First-principles data

Q: What does DFT (r2SCAN) give for AgAlO8Te2 (space group #12)?
A: The atomic volume is 13.9 Å^3/atom.

Q: What does hybrid DFT (HSE06) give for C11b Cr2Al (space group I4/mmm) (-1.6% biaxial strain in the (110) plane)?
A: The atomic volume is 11.9 Å^3/atom.

Task: estimate the DFT (PBEsol) result for CsBaAs (space group P4/nmm).
Answer: atomic volume 43.4 Å^3/atom

Q: What does SevenNet-l3i5 (machine-learned potential) give for HgMgSe2 (space group #31)?
A: The atomic volume is 26.7 Å^3/atom.

Task: estimate the PET-OMat-S (machine-learned potential) result for AsBa5P7 (space group #8).
Answer: atomic volume 30.9 Å^3/atom

Task: estimate the PET-OMAD-S (machine-learned potential) result for AuBrO2Sr2 (space group #166).
Answer: atomic volume 22.6 Å^3/atom

Q: What does optB86b-vdW give for CrNi8V (space group #83)?
A: The atomic volume is 10.8 Å^3/atom.

Task: estimate the hybrid DFT (HSE06) result for Ru2TaTi (space group #63).
Answer: atomic volume 14.9 Å^3/atom

Q: What does GFN1-xTB (tight binding) give for Zr2S (space group P63/mmc)?
A: The atomic volume is 24.8 Å^3/atom.

Task: estimate the DFT (r2SCAN) result for MgRuTe (space group #216).
Answer: atomic volume 19.9 Å^3/atom

Q: What does PET-OMat-S (machine-learned potential) give for Pt7Ni (space group Fm-3m)?
A: The atomic volume is 15.1 Å^3/atom.

Task: estimate the PET-MAD-S 1.6 (machine-learned potential) result for calcium selenogallate (space group #66).
Answer: atomic volume 25.5 Å^3/atom
Experimentally, CaGa2Se4 (Fddd) has a volume of 25.00 Å³/atom (diffraction).